We ran PBEsol on TiFeCoSi (F-43m) (+1.5% biaxial strain in the (001) plane) and found that its mean atomic volume is 11.4 Å^3/atom.

When FrKI2 (R-3m) is calculated with r²SCAN, the mean atomic volume is 52.9 Å^3/atom.

When InGa3N3As (Cm) (+3% biaxial strain in the (010) plane, other dimensions held) is calculated with HSE06, the DOS near EF (about ±0.2 eV) is 0.050 states/eV per atom, the strain-induced change in total energy is 25.40 meV/atom and the mean in-plane normal stress in the tension-positive convention is 8.507 GPa.

We ran r²SCAN on Zr2N2S (P-3m1) and found that its lattice parameter a is 3.619 Å, its unit-cell edge length c is 6.438 Å, its density is 5.515 g/cc, its avg. NN distance rNN is 2.275 Å, its shortest Zr–X distance (X in the first shell) is 2.137 Å and its longest Zr–neighbour distance in the first coordination sphere is 2.179 Å. When it is measured, a = 3.605, c = 6.412 Å (diffraction).

We ran PET-OMat-S (machine-learned potential) on CaNiZn (Imma) and found that its bulk modulus is 65 GPa.

When Sr4Au6GaSi (Fmm2) is calculated with PBEsol, the mean atomic volume is 24.1 Å^3/atom.

When Ca4TeSeF4 (Cmmm) ((001) plane strained biaxially by +1%) is calculated with HSE06, the computed min. direct gap is 3.195 eV, the strain-induced change in total energy is 1.186 meV/atom and the mean in-plane normal stress in the tension-positive convention is 1.004 GPa.

When SrGe2BrCl5 (Cm) is calculated with r2SCAN+rVV10 (remark: doubtful), the mh* (harmonic average over directions) is 1.716 mₑ.